GGA-PBEsol predicts that Ag3Co (space group Imm2) (on the lattice of Ru3Co) has a magnetic moment of 0.33 Bohr magnetons per atom.
rev-vdW-DF2 predicts that WReS4 (space group P-6m2, no. 187) has a magnetic moment of 0.08 Bohr magnetons per atom.
GGA-PBEsol gives Co3Cu3Al2 (space group R-3m) a magnetic moment of 0.37 Bohr magnetons per atom.
r²SCAN gives Ca2CoMoO6 (space group I4/m) a magnetic moment of 0.00 Bohr magnetons per atom.
GGA-PBEsol predicts that La2MnHfO6 (space group P4/mmm, no. 123) (at 1.5 GPa) has a magnetic moment of 0.26 Bohr magnetons per atom.
GGA-PBEsol gives Heusler Co2FeGe (space group Fm-3m) a magnetic moment of 1.36 Bohr magnetons per atom. Experimentally, it has a saturation moment per atom of 1.525 μB (polycrystal, magnetometry).
SCAN predicts that B2 CoTi has a magnetic moment of 0.44 Bohr magnetons per atom.
r²SCAN predicts that PdNi (space group Pmmn, no. 59) (AFM, alternating (010) planes) has a magnetic moment of 0.00 Bohr magnetons per atom.